L12 Fe3Pt (Pm-3m): calculated and measured properties

### Lattice constant a
| source | value | notes |
|---|---|---|
| r2SCAN meta-GGA | 3.745 Å | calculated |
| PBE0 | 3.777 Å | calculated |
| vdW-DF-cx | 3.689 Å | calculated |
| revPBE+D3 | 3.689 Å | calculated |
| DFT (PBE) | 3.736 Å | calculated |
| optB88-vdW | 3.731 Å | calculated |
| r2SCAN+D3 | 3.729 Å | calculated |
| HSE06 hybrid DFT | 3.779 Å | calculated |
| RPBE | 3.775 Å | calculated |
| OFR2 | 3.699 Å | calculated |
| DFT-LDA | 3.56 Å | calculated |
| DFT (PBEsol) | 3.672 Å | calculated |
| vdW-DF2 | 3.834 Å | calculated |
| r2SCAN+rVV10 | 3.732 Å | calculated |
| lab | 3.87 Å | diffraction |
| lab | 3.73 Å | L1_2, ordered, below 850 C |

### Net moment
| source | value | notes |
|---|---|---|
| revTPSS | 2.135 μB/atom | calculated |
| OFR2 | 2.15 μB/atom | calculated |
| r2SCANh | 2.415 μB/atom | calculated |
| DFT (PBE) | 2.128 μB/atom | calculated |
| PBE+D3 | 2.065 μB/atom | calculated |
| HSE06 hybrid DFT | 2.451 μB/atom | calculated |
| N12 | 2.077 μB/atom | calculated |
| DFT (PBEsol) | 2.036 μB/atom | calculated |
| BLYP | 2.079 μB/atom | calculated |
| optB88-vdW | 2.09 μB/atom | calculated |
| RPBE | 2.145 μB/atom | calculated |
| TPSS | 2.151 μB/atom | calculated |
| DFT-LDA | 1.964 μB/atom | calculated |
| r2SCAN meta-GGA | 2.339 μB/atom | calculated |
| lab | 2.24 μB | saturation moment per atom, Cu3Au type, 0 K, ordered state |
| lab | 2.2 μB | saturation moment per atom, Cu3Au (L1_2) type, ordered, extrapolated to 0 K, magnetization |
| lab | 2.15 μB | saturation moment per atom |

### Volume
| source | value | notes |
|---|---|---|
| HSE06 hybrid DFT | 13.5 Å³/atom | calculated |
| MEAM (force field) | 12.61 Å³/atom | calculated |
| PBE0 | 13.47 Å³/atom | calculated |
| DFT (PBE) | 13.03 Å³/atom | calculated |
| MACE-MPA-0 (machine-learned potential) | 13.09 Å³/atom | calculated |
| DFT-LDA | 11.28 Å³/atom | calculated |
| r2SCAN meta-GGA | 13.14 Å³/atom | calculated |
| r2SCAN+D3 | 12.97 Å³/atom | calculated |
| MS-B86bl | 12.88 Å³/atom | calculated |
| OFR2 | 12.61 Å³/atom | calculated |
| LAK | 13.75 Å³/atom | calculated |
| MACE-MPA-0 (a learned potential that was trained on PBE), at its own relaxed structure and not DFT's | 13.09 Å³/atom | calculated |
| DFT (PBEsol) | 12.39 Å³/atom | calculated |
| PBE+D3 | 12.63 Å³/atom | calculated |
| lab | 14.49 Å³/atom | diffraction |